* In3P2Sb in P3m1, +2% biaxial strain in the (0001) plane: r2SCAN volume 30 Å³ per atom
* HCdOCl in P63mc: PET-OMat-S (machine-learned potential) volume 16 Å³ per atom [lab value: volume 14.87 Å³/atom (diffraction)]